{"formula": "NaKSbH", "sg": "No. 156", "xc": "MACE-MPA-0 (machine-learned potential)", "atomic volume [Å³ per atom]": 29.3}
{"formula": "CrW₅", "sg": "No. 123", "xc": "PBEsol", "atomic volume [Å³ per atom]": 15.0}
{"formula": "In₂Pt₆N", "sg": "No. 225", "xc": "HISS", "atomic volume [Å³ per atom]": 15.3}
{"formula": "K2Na2MgZn3P4", "sg": "Fmm2", "case": "+1% uniaxial strain along [100]", "xc": "HSE06", "atomic volume [Å³ per atom]": 22.0}
{"formula": "B19 IrW", "case": "+1.6% biaxial strain in the (001) plane", "xc": "r2SCAN+SOC", "atomic volume [Å³ per atom]": 15.2, "experimental value": "unstrained IrW (Pmma): volume = 14.78 Å³/atom (diffraction)"}
{"formula": "Li₅RbH₄At₂", "sg": "No. 21", "xc": "HSE06", "atomic volume [Å³ per atom]": 18.3}
{"formula": "Rh₂LiGe", "sg": "No. 71", "xc": "r2SCAN+rVV10", "atomic volume [Å³ per atom]": 12.5}
{"formula": "AgNi₂Cr", "sg": "No. 123", "case": "at 2.5 GPa", "xc": "PBEsol", "atomic volume [Å³ per atom]": 11.9}
{"formula": "Al₂GaN₃", "sg": "No. 129", "xc": "r2SCAN", "atomic volume [Å³ per atom]": 8.6}
{"formula": "Cu₄Ag", "sg": "No. 87", "xc": "AM05", "atomic volume [Å³ per atom]": 12.4}
{"formula": "infinite-layer CuSrO₂", "xc": "mBEEF", "atomic volume [Å³ per atom]": 13.5}
{"formula": "RbLaIn2Cl6", "sg": "R3", "case": "-0.8% biaxial strain in the (10-10) plane", "xc": "PBEsol", "atomic volume [Å³ per atom]": 34.9}
{"formula": "gamma''-Ni₃Nb", "xc": "r2SCAN+SOC", "atomic volume [Å³ per atom]": 12.1, "experimental value": "volume = 12.14 Å³/atom (diffraction)"}
{"formula": "CuGeAsTe", "sg": "No. 160", "xc": "LDA", "atomic volume [Å³ per atom]": 23.9}
{"formula": "Cu₂PtNi₅Co₄", "sg": "No. 139", "xc": "EAM (force field)", "atomic volume [Å³ per atom]": 11.3}
{"formula": "PtPd3", "sg": "Pmm2", "xc": "LDA", "atomic volume [Å³ per atom]": 14.4}
{"formula": "BaAgSn", "sg": "P63/mmc", "xc": "SOGGA", "atomic volume [Å³ per atom]": 30.9}
{"formula": "In2SeS", "sg": "Cm", "case": "+1% uniaxial strain along [010]", "xc": "r2SCAN+D3(BJ)", "atomic volume [Å³ per atom]": 25.4}
{"formula": "SnIn₂Rh₂", "sg": "No. 164", "case": "+3% biaxial strain in the (0001) plane", "xc": "SevenNet-l3i5 (machine-learned potential)", "atomic volume [Å³ per atom]": 20.7}
{"formula": "Li2TiO3", "sg": "Cmmm", "xc": "rigid-ion Morse (force field)", "atomic volume [Å³ per atom]": 9.5, "experimental value": "Li2TiO3 (C2/c): volume = 8.86 Å³/atom (diffraction)"}
{"formula": "ZrLaBa₂O₆", "sg": "No. 12", "case": "at 8 GPa", "xc": "PBEsol", "atomic volume [Å³ per atom]": 15.4}
{"formula": "InAl3P4", "sg": "P-43m", "xc": "r2SCAN", "atomic volume [Å³ per atom]": 21.7}
{"formula": "SnAg₄Sb", "sg": "No. 123", "xc": "r2SCAN+SOC", "atomic volume [Å³ per atom]": 20.4}
{"formula": "Sn₃Pt₃ScLu₂Li₃", "sg": "No. 44", "xc": "PBE0-1/3+SOC", "atomic volume [Å³ per atom]": 17.5}
{"formula": "Tl₂SeSO₅", "sg": "No. 1", "xc": "r2SCAN+rVV10", "atomic volume [Å³ per atom]": 18.2}
{"formula": "NaNCO", "sg": "R3m", "case": "at 10 GPa", "xc": "PBEsol", "atomic volume [Å³ per atom]": 11.2, "experimental value": "NaNCO (R3m) at ambient pressure: volume = 13.93 Å³/atom (diffraction)"}
{"formula": "rhombohedral USrO₄", "xc": "PBEsol+U", "atomic volume [Å³ per atom]": 13.5}
{"formula": "Cu₄V", "sg": "No. 12", "xc": "HISS", "remark": "not the ground state", "atomic volume [Å³ per atom]": 12.9}
{"formula": "SmAs₂O₄Br", "sg": "No. 123", "xc": "r2SCAN", "atomic volume [Å³ per atom]": 15.0}
{"formula": "L12 Pd₃Cr", "case": "-1.5% uniaxial strain along [001]", "xc": "PBEsol", "atomic volume [Å³ per atom]": 14.2}
{"formula": "Cu₃GeN", "sg": "No. 221", "xc": "LDA", "atomic volume [Å³ per atom]": 11.9}
{"formula": "SnTaBa₂O₆", "sg": "No. 123", "case": "-0.75% uniaxial strain along [110]", "xc": "TM", "atomic volume [Å³ per atom]": 14.5}